We ran GGA-PBEsol on the orthorhombic HfO₂(100) surface (Pca2₁, #29) (d_slab = 10.4 Å) and found that its ionization potential is 7.2 eV.

When orthorhombic InGa₂As₃ (Imm2, #44) is calculated with GGA-PBE, the E_f is -0.3 eV/atom.

When the neutral N vacancy in tetragonal Zr₂CN (P4/mmm, #123) (32 atoms/cell) is calculated with r²SCAN, the average outward displacement of the defect's nearest neighbors is 0.091 Å and the largest host-atom relaxation distance is 0.097 Å.

When the (11-20) surface of Ni2AuInBi (P3m1) (4.4 Å film) is calculated with DFT-LDA, the work function φ is 4.6 eV.

When monoclinic Al₅GaAs₃I₃ (Cm, #8) is calculated with PBEsol+D3(BJ), the D(E) averaged from about 0.4 eV below to about 0.4 eV above EF is 0.208 states/eV per atom.

When the (010) surface of Zr2Ti2NbN5 (Immm) (4.4 Å film) is calculated with PET-OMAD-S (machine-learned potential), the surface energy γ is 1.2 J/m^2.

When the tetragonal Li₂TiF₆(001) surface (P4₂/mnm, #136) (d_slab = 8.9 Å) is calculated with GGA-PBEsol, the average nearest-neighbor distance ⟨dNN⟩ is 1.879 Å, the slab thickness d between the centres of the outermost atoms is 7.153 Å and the shortest interatomic distance is 1.852 Å.

When a neutral Se antisite on the Sb site (3-fold site) in a sheet of Bi₂Sb₂Se₃Te₃ (20 atoms/cell) is calculated with WC (remark: doubtful), the work function φ is 5.3 eV.

We ran PET-OMat-S (machine-learned potential) on the hexagonal AgAl(112̄0) surface (P6̄m2, #187) (d_slab = 7.3 Å) and found that its surface energy γ is 0.8 J/m^2.

When the trigonal SnSi₂(112̄0) surface (P3m1, #156) (8.3 Å thick hydrogen-passivated film) is calculated with PW91 (remark: doubtful: it includes the strain energy of another functional's geometry), the excess energy per unit surface area vs. the bulk and free H₂ molecules is 0.117 J/m^2.

When a nanosheet of ordered InBr₀.₂₅Cl₀.₇₅ is calculated with WC (remark: doubtful: it includes the strain energy of another functional's geometry), the mixing enthalpy ΔH_mix with respect to InCl and InBr in the same 2D structure is 5.918 meV/atom.

We ran GGA-PBEsol on a (110) film of NiPd (about 8 Å thick ({100} on the underlying cubic axes), with Au for the outermost Ni) and found that its average nearest-neighbor distance ⟨dNN⟩ is 2.587 Å, its geometric thickness (center to center of the outermost atoms) is 6.156 Å and its separation between a replacement atom and the closest atom in the rest of the thin film is 2.598 Å.

We ran GGA-PBEsol on a nanosheet of β-H₂CdO₂ (3-layer slab) and found that its ionization potential is 4.3 eV.

When ZnCd3Te4 (P-43m) is calculated with PET-OMAD-S (machine-learned potential), the volume is 33 Å3/atom.

We ran SevenNet-0+D3(BJ) (machine-learned potential) on orthorhombic BaSrTi₂O₆ (Amm2, #38) and found that its volume is 13 Å3/atom.

When the neutral In vacancy (11-fold site) in hexagonal RbAu₄In₆ (P6̄m2, #187) (33-site supercell, all Δμ = 0 relative to the elemental phases) is calculated with r²SCAN, the energy of formation is 1.1 eV.

When a Sb dopant on a Ge site in orthorhombic ordered Ge₀.₅Si₀.₅O₂ (Cmmm, #65) (1/4 substitution) is calculated with SCAN, the theoretical largest energy gap near the Fermi level is 2.449 eV and the theoretical energy gap between occupied and unoccupied states is 0.000 eV.

We ran GGA-PBEsol on the neutral Te vacancy (next to 3 Ge) in a sheet of GeBiSbTe₄ (28 atoms/cell) and found that its geometric thickness (center to center of the outermost atoms) is 11.07 Å, its average outward displacement of the defect's nearest neighbors is 0.164 Å and its largest host-atom relaxation distance is 0.197 Å.

We ran HSE06@PBE on the (001) surface of Na3SbS4 (I-43m) (17.8 Å film) and found that its theoretical Eg^dir is 3.102 eV.

When tetragonal YRu₂P₂ (I4/mmm, #139) is calculated with r2SCAN+SOC (remark: doubtful: it includes the strain energy of another functional's geometry), the E_f is -1.1 eV/atom.

When a neutral Al antisite on the In site in tetragonal HgInAlTe₄ (I4̄, #82) (35 atoms/cell) is calculated with HSE06@PBE, the theoretical largest energy gap near the Fermi level is 1.740 eV and the theoretical energy gap between occupied and unoccupied states is 1.740 eV.

We ran WC on monoclinic Hf₂TaNbWC₅ (Cm, #8) (remark: doubtful: it includes the strain energy of another functional's geometry) and found that its E_f is -0.7 eV/atom.

We ran GGA-PBEsol on Bi substituting for Sn (site 1 of 2) in Sn2Pb3Ge5 (R3m) (25% Bi) and found that its unit-cell parameter a is 4.515 Å, its unit-cell parameter c is 53.07 Å, its doped-site bond distance d_avg, averaged over the 4 nearest neighbours is 2.786 Å and its ΔV/V (per-atom volumes) is 2.683 %.

When the orthorhombic TiO₂(001) surface (Pnma, #62) (d_slab = 9.0 Å) is calculated with GGA-PBEsol, the ionization potential is 6.7 eV. Experimentally, TiO2 (P42/mnm) has an ionisation energy of 7.57 eV (single crystal, (001) face, UPS work function plus XPS valence-band edge).

We ran GGA-PBE on orthorhombic TiVSi₄ (Amm2, #38) and found that its E_f is -0.4 eV/atom.

We ran MACE-MPA-0 (machine-learned potential) on rhombohedral HfZrCN (R3m, #160) and found that its E_f is -1.4 eV/atom.

We ran GGA-PBEsol on the (100) surface of TiNiGe2 (Pmn21) (7.7 Å film) and found that its surface energy γ is 1.3 J/m^2.

When orthorhombic Cs₂Pb₂Cl₃I₂Br (Pmmm, #47) is calculated with DFT-LDA, the theoretical energy gap is 1.1 eV.

When a neutral Li vacancy (site 1 of 2) in Li2ZrTeO6 (R3) (40-atom cell, from the pure elements) is calculated with MACE-MPA-0 (machine-learned potential), the energy of formation is 3.8 eV.

We ran GGA-PBEsol on the trigonal PtSeTe(112̄0) surface (P3m1, #156) (d_slab = 9.8 Å) and found that its work function φ is 5.0 eV.

We ran vdW-DF on the (11-20) surface of PbSbAsO6 (P312) (10.4 Å film) and found that its electron affinity χ is 4.8 eV.

When cubic ordered Si₀.₅Sn₀.₃₇₅Ge₀.₁₂₅ (P4̄3m, #215) is calculated with PET-OMat-S (machine-learned potential), the vL (polycrystal) is 4.994 km/s, the speed of sound (shear waves, polycrystal) is 2.970 km/s and the elastic-constant Debye temperature TD is 328.9 K.